First-principles data

Calculations on C15H15N5O2 (P-1, No. 2) with r2SCAN+rVV10 yield a calculated smallest direct band-gap energy Eg,dir of 1.51 eV. Calculations on Fr2CuAmBr6 (francium copper americium bromide) (Fm-3m, No. 225) with HSE06 yield a calculated smallest direct band-gap energy Eg,dir of 1.09 eV. Calculations on LiTlMgF6 (lithium thallium magnesium fluoride) (P4_2nm, No. 102) with HSE06 yield a calculated smallest direct band-gap energy Eg,dir of 5.59 eV, a calculated band-gap energy (incl. SOC) of 5.39 eV and a calculated smallest direct gap including spin–orbit coupling (SOC) of 5.57 eV. With HSE06, we obtain for MgFeP4O12 (C2/c, No. 15) a calculated smallest direct band-gap energy Eg,dir of 4.49 eV. With HSE06, we obtain for W2OF8 (P1, No. 1) a calculated smallest direct band-gap energy Eg,dir of 1.78 eV. Calculations on V2Te2O9 (P2_1/c, No. 14) with HSE06 yield a calculated smallest direct band-gap energy Eg,dir of 3.28 eV, a calculated band-gap energy (incl. SOC) of 3.22 eV and a calculated smallest direct gap including spin–orbit coupling (SOC) of 3.27 eV. As measured, V2Te2O9 (Fdd2) has a band gap of 2.0 eV (single crystal, absorption edge). With HSE06, we obtain for KCu2(SO4)2(OH)2 (C2/m, No. 12) a calculated smallest direct band-gap energy Eg,dir of 2.21 eV. With HSE06, we obtain for Sr3PoSe2 (P-3m1) a calculated smallest direct band-gap energy Eg,dir of 2.67 eV, a calculated band-gap energy (incl. SOC) of 1.40 eV and a calculated smallest direct gap including spin–orbit coupling (SOC) of 1.96 eV.